First-principles data

rhombohedral TiIrO3 in R3c was studied in revPBE, where its heat of formation equals -1.5 eV per atom.
cubic ZrPtGe in F-43m was studied in SevenNet-0 (machine-learned potential), where its volume equals 20 Å³ per atom. Experiment gives ZrPtGe (Pnma) a volume of 16.91 Å³/atom (295 K, diffraction).
Substitutional germanium on the gallium site in trigonal ordered In0.75Ga0.25Se0.75S0.25 in P3m1 (1 in 4) was studied in r2SCAN+D3(BJ), where its a-axis lattice constant equals 3.934 Å, its lattice parameter c equals 16.57 Å, its mean distance between the dopant and its 4 nearest neighbours equals 2.610 Å and its volumetric strain based on volume per atom equals 0.720 %.
Within GGA-PBEsol, the (1 0 0) facet of stishovite (silicon(IV) oxide) in P4_2/mnm (14.7 Å film) is found to have an electron affinity of 3.8 eV. Measurements on SiO2 (amorphous) find an electron affinity of 0.9 eV (300 K, approximate).
Substitutional arsenic on the phosphorus site in filled skutterudite LaFe4P12 (1 in 24) was studied in GGA-PBE, where its ΔE_sub equals 0.5 eV.
Within SevenNet-l3i5 (machine-learned potential), a neutral fluorine vacancy defect in rhombohedral Cs2FCl in R-3m (under -1.2% of biaxial strain in the (0001) plane (on the ordered crystal's own axes), 28-atom cell, from the pure elements) is found to have a ΔEf of 3.9 eV.
Within GGA-PBE, the (1 0 0) facet of monoclinic CoNiB2 in P2_1/m (7.4 Å film) (remark: doubtful: it includes the strain energy of another functional's geometry) is found to have a γ_surf of 2.7 J/m2.
Within rigid-ion Morse (force field), BaSrZrTiO6 in Pmmm is found to have a volume of 13 Å³ per atom.
Within GGA-PBE, beta-elemental tin in I4_1/amd is found to have an a-axis lattice constant of 5.932 Å, a lattice parameter c of 3.228 Å, a ρ_calc of 6.942 g/cm^3, a mean nearest-neighbour (NN) spacing of 3.074 Å and a minimum atomic pair distance r_min of 3.074 Å. In the lab, it shows a = 5.832, c = 3.182 Å (β (tetragonal)) and a density of 7.29 g/cm³ (white tin, 288 K).
Within MACE-MPA-0 (machine-learned potential), the (0 1 0) facet of orthorhombic FeNiB2 in Pmn2_1 (5.1 Å film) is found to have a γ_surf of 2.4 J/m2.
The (1 1 0) facet of orthorhombic elemental selenium in Pbam (10.9 Å film) was studied in DFT-LDA, where its work function equals 5.1 eV. As measured, Se (phase not stated) has a work function of 5.9 eV (clean surface in vacuum).
The (10-10) facet of trigonal TiMoN2 in P-3m1 (12.2 Å film) was studied in rVV10, where its calculated band gap Eg equals 0.0 eV.
monoclinic Ta3W3C5 in Cm was studied in PET-OMAD-S (machine-learned potential), where its volume equals 11 Å³ per atom.
Substitutional strontium on the potassium site in tetragonal potassium chloropalladite in P4/mmm (1 in 8) was studied in GGA-PBEsol (remark: doubtful), where its net spin magnetization integrated over the cell equals 0.369 Bohr magnetons and its largest on-site spin moment equals 0.051 Bohr magnetons.
Within MACE-MPA-0 (machine-learned potential), a neutral lithium interstitial in rock salt lead monoselenide in Fm-3m (32-atom cell, Se-rich) is found to have a ΔEf of -0.8 eV.
The (1 0 0) facet of orthorhombic LaSn2 in Cmmm (4.5 Å film) was studied in GGA-PBEsol, where its near-Fermi-level density of states (DOS, window half-width ≈ 0.2 eV) equals 0.875 states/eV per atom.